DFT results

Compound & Space group & Functional & Remark & Result & experimental value \\
\hline
BaCaMg$_2$ & P4/mmm, No. 123 & DFT (r2SCAN) & - & mean Bader basin volume (Ba) 36.0 Å³; mean Bader basin volume (Ca) 19.0 Å³; mean Bader basin volume (Mg) 45.2 Å³ & - \\
Tl$_2$SrCaCl$_6$ & R3, No. 146 & r2SCAN shifted to the HSE06 gap + spin-orbit coupling & - & refractive index at long wavelengths 1.81; electronic permittivity 3.26; refractive index at 589 nm 1.85; birefringence at long wavelengths 0.028; birefringence at 589 nm 0.031; Abbe number 27 & - \\
Ba$_3$CaGe$_2$O$_6$ & P$\bar{3}$m1, No. 164 & DFT (r2SCAN) & - & electron density of states mass 2.0 m_e; effective density of conduction states at 300 K 6.9e+19 per cm³; distance to the next conduction band 0.00 eV; hole mass 1.1 m_e; hole density of states mass 1.2 m_e; effective density of valence states at 300 K 3.2e+19 per cm³ & - \\
Pr8B7Cl7 & P-1 & DFT (r2SCAN) & - & electrons per atom (filled shells, Pr 5d) 2.0; band centre from the Fermi level (filled shells, Pr 5d) -2.77 eV; electrons per atom (filled shells, B 2p) 2.4; band centre from the Fermi level (filled shells, B 2p) -3.42 eV; electrons per atom (filled shells, Cl 3p) 5.4; band centre from the Fermi level (filled shells, Cl 3p) -6.02 eV & - \\
MgZn$_4$S$_5$ & P3m1, No. 156 & DFT (r2SCAN) & - & mean electron effective mass 0.22 electron masses & - \\
Sc4SnGeN2 & P-6m2 & DFT (r2SCAN) & - & states at Fermi level with spin-orbit coupling 0.29 per eV per atom & - \\
La$_3$Pd$_3$Zn & Cmcm, No. 63 & DFT (r2SCAN) & - & states at the Fermi level per eV per atom of its element (La 5d) 1.04; states at the Fermi level per eV per atom of its element (La 4f) 0.11; states at the Fermi level per eV per atom of its element (Pd 4d) 0.17; states at the Fermi level per eV per atom of its element (Zn 3d) 0.008 & - \\
Li$_2$Mn(SO$_4$)$_2$ & P2$_1$/c, No. 14 & r2SCAN + spin-orbit coupling & - & magnetic anisotropy constant 0.032 MJ/m³; magnetic anisotropy energy 0.031 meV per magnetic atom & - \\
LuZnSn$_2$ & P4/nmm, No. 129 & DFT (r2SCAN) & - & mean Bader charge (Lu) 1.50 e; mean Bader charge (Zn) -0.20 e; mean Bader charge (Sn) -0.65 e & - \\
BaIn$_2$Bi & Cmcm, No. 63 & r2SCAN+rVV10 & - & electrons per atom (filled shells, Ba 5p) 6.0; band centre from the Fermi level (filled shells, Ba 5p) -14.28 eV; electrons per atom (filled shells, In 5s) 1.2; band centre from the Fermi level (filled shells, In 5s) -5.50 eV; electrons per atom (filled shells, In 5p) 2.2; band centre from the Fermi level (filled shells, In 5p) -2.89 eV & - \\
V2IrPt5 & Amm2 & DFT (r2SCAN) & - & mean Bader basin volume (V) 8.9 Å³; mean Bader basin volume (Ir) 16.4 Å³; mean Bader basin volume (Pt) 16.5 Å³ & - \\
Ca3In2Sb4 & Pnnm & hybrid DFT (HSE06) & - & calculated least direct gap 0.45 eV; calculated band gap with spin-orbit coupling 0.24 eV; calculated least direct gap with spin-orbit coupling 0.24 eV & - \\
Sr3Pt8Ge & R3m & DFT (r2SCAN) & - & volume 19.7 Å³ per atom & - \\
K$_3$CaCd$_2$F$_9$ & P$\bar{3}$m1, No. 164 & DFT (r2SCAN) & - & mean Bader basin volume (K) 21.5 Å³; mean Bader basin volume (Ca) 11.1 Å³; mean Bader basin volume (Cd) 13.7 Å³; mean Bader basin volume (F) 16.9 Å³ & - \\
Rb$_2$CuBr$_4$ & P4/mmm, No. 123 & r2SCAN+rVV10 & - & volume 36.0 Å³ per atom & - \\
LiCmF$_4$ & I4$_1$/a, No. 88 & DFT (r2SCAN) & - & net moment 0.00 μB per formula unit & - \\
CsNa$_3$Li$_{12}$Ge$_4$O$_{16}$ & I4/m, No. 87 & DFT (r2SCAN) & - & bulk over shear modulus 1.94; longitudinal sound speed 5.93 km/s; transverse sound speed 3.28 km/s; mean sound speed 3.65 km/s; Debye temperature 486 K; minimum lattice thermal conductivity 1.4 W/(m K) & - \\
MgV3(SO4)6 & P1 & r2SCAN+U & - & effective density of valence states at 300 K 8.1e+20 per cm³; distance to the next valence band of its spin 0.01 eV; distance to the valence top of the other spin 1.38 eV & - \\
Pt$_5$Al$_3$ & Cmmm, No. 65 & DFT (r2SCAN) & - & elastic constant (C44) 117 GPa; elastic constant (C55) 64.6 GPa; elastic constant (C66) 112 GPa & - \\
Cl$_3$F & Cmc2$_1$, No. 36 & r2SCAN+rVV10 & - & formation energy -0.34 eV per atom & - \\
antiperovskite Dy$_3$AlC & - & DFT (r2SCAN) & - & plasma frequency 0.72 eV; rms Fermi velocity 2.03 ×10⁵ m/s; resistivity times mean free path 218 ×10⁻¹⁶ Ω m² & - \\
Rb$_3$TlCe$_2$Se$_6$ & C2/m, No. 12 & r2SCAN+rVV10 & - & field gradient Vzz (Tl) 4.89 ×10²¹ V/m²; field gradient's asymmetry (Tl) 0.45 & - \\
Sn$_2$PoS$_6$ & P$\bar{3}$1m, No. 162 & r2SCAN+rVV10 & - & volume 24.4 Å³ per atom & - \\
LaPd$_5$As & P4/mmm, No. 123 & DFT (r2SCAN) & metallic, and in good metals electrons carry most of the heat & bulk over shear modulus 3.96; longitudinal sound speed 4.17 km/s; transverse sound speed 1.81 km/s; mean sound speed 2.05 km/s; Debye temperature 233 K; minimum lattice thermal conductivity 0.64 W/(m K) & - \\
K$_2$PdBr$_4$ & P4/mmm, No. 123 & hybrid DFT (HSE06) & - & calculated band gap 2.49 eV & optical gap 1.82 eV (single crystal, 8 K, optical absorption) \\
Zr3Ti2Ga3 & P63/mcm & DFT (r2SCAN) & - & colour CIELAB (L*) 78; colour CIELAB (a*) -3; colour CIELAB (b*) 8; colour CIELAB (C*) 8 & - \\
CsOsTaO$_6$ & Imma, No. 74 & DFT (r2SCAN) & - & mean Bader charge (Cs) 0.92 e; mean Bader charge (Os) 2.65 e; mean Bader charge (Ta) 3.05 e; mean Bader charge (O) -1.10 e & - \\
FeIr$_5$ & Amm2, No. 38 & DFT (r2SCAN) & - & electrons per atom (filled shells, Fe 3d) 6.5; band centre from the Fermi level (filled shells, Fe 3d) -3.45 eV; electrons per atom (filled shells, Ir 5d) 7.9; band centre from the Fermi level (filled shells, Ir 5d) -3.97 eV & - \\
BaSrSb$_3$ & Pnna, No. 52 & r2SCAN+rVV10 & - & field gradient Vzz (Ba) 1.01 ×10²¹ V/m²; field gradient's asymmetry (Ba) 0.73; quadrupole coupling size (Ba) 5.76 MHz; highest NQR line (Ba) 3.12 MHz; field gradient Vzz (Sr) 2.32 ×10²¹ V/m²; field gradient's asymmetry (Sr) 0.28 & - \\
Fr$_2$NpO$_2$Br$_4$ & P2$_1$/c, No. 14 & hybrid DFT (HSE06) & - & sizes of the largest moments within atomic spheres (Np) 0.83 μB & - \\
Hf2VZn & P4/mmm & DFT (r2SCAN) & - & electrons per atom (filled shells, Hf 5d) 3.3; band centre from the Fermi level (filled shells, Hf 5d) -1.92 eV; electrons per atom (filled shells, V 3d) 3.8; band centre from the Fermi level (filled shells, V 3d) -1.84 eV; electrons per atom (filled shells, Zn 3d) 9.9; band centre from the Fermi level (filled shells, Zn 3d) -7.30 eV & - \\
NiTe$_4$O$_{12}$ & P1, No. 1 & r2SCAN+U & - & electrons per atom (filled shells, Ni 3d) 8.2; band centre from the valence band top (filled shells, Ni 3d) -3.35 eV; electrons per atom (filled shells, Te 5s) 0.9; band centre from the valence band top (filled shells, Te 5s) -10.22 eV; electrons per atom (filled shells, Te 5p) 1.3; band centre from the valence band top (filled shells, Te 5p) -6.82 eV & - \\